Simulation summary

Heusler MnFe2Si, ε_biax = +3% in the (001) plane; MS-B86bl; calculated band gap Eg: 0.00 eV
ZrMoCN (#156); DFT (PBEsol); average volume per atom: 11.3 A^3/atom
Tl2YBiS4 (P2/m); mBJ; electron effective mass m*: 0.29 mₑ
Ni3Sn (#194), +1% [11-20] uniaxial strain; DFT (PBEsol); average volume per atom: 12.5 A^3/atom [measured: unstrained Ni3Sn (P63/mmc): volume 12.89 Å³/atom (diffraction)]
KNbO3 (#38), pressure: 7.5 GPa; mTASK; electron effective mass m*: 0.48 mₑ
TiMoN2 (#194); WC; electronic density of states near the Fermi level (within about 0.2 eV): 0.433 states/eV per atom
Sr2Ni6Sn (#12), +0.5% [100] uniaxial strain; hybrid DFT (HSE06); calculated band gap Eg: 0.00 eV
Ca2SiTe4 (#74), Imma configuration, 62% heteroatomic pairs; DFT (r2SCAN) (remark: doubtful: it includes the strain energy of another functional's geometry); energy per atom referenced to the Cmmm atomic arrangement: 224.4 meV atom⁻¹
YGaO3 (P4mm), on the lattice of BiGaO3; vdW-DF; mh* (harmonic average over directions): 1.035 mₑ
Al2TaNbO8 (#2); hybrid DFT (HSE06); calculated band gap Eg: 4.88 eV
AgAu3In4O8 (#44); DFT (PBEsol); average volume per atom: 14.7 A^3/atom
Rh5Cu2 (#71), -1.2% [001] uniaxial strain; PET-OMAD-S (machine-learned potential); ΔE vs. the undeformed cell: 1.723 meV atom⁻¹; uniaxial stress (tension positive): -3.711 GPa
ordered Hf0.75Zr0.25O2 (#65); DFT (r2SCAN); a-axis length: 7.165 angstrom; unit cell dimension b: 10.13 angstrom; lattice constant c: 3.582 angstrom; crystallographic density Dx: 9.638 g/cc; average nearest-neighbor distance ⟨dNN⟩: 2.190 angstrom
YMnCuAs2 (#119); DFT (r2SCAN) (remark: not the ground state; doubtful: it relaxed to a cell whose proportions differ from the given one's by over 8%); electronic density of states near the Fermi level (within about 0.2 eV): 0.570 states/eV per atom; near-EF spin polarization: -35.72 %; highest spin magnetic moment among all atomic sites: 3.910 Bohr magnetons
FeAl (#62); DFT (PBEsol); magnetization M: 0.91 μB per atom
TiMoSe2Te2 (#156), ε_biax = +0.8% in the (0001) plane; r2SCAN+rVV10; a-axis length: 3.546 angstrom; lattice constant c: 13.42 angstrom; crystallographic density Dx: 6.330 g/cc; average nearest-neighbor distance ⟨dNN⟩: 2.625 angstrom; smallest first-neighbour distance of selenium: 2.539 angstrom; longest center-to-vertex distance in the Se coordination polyhedron: 2.574 angstrom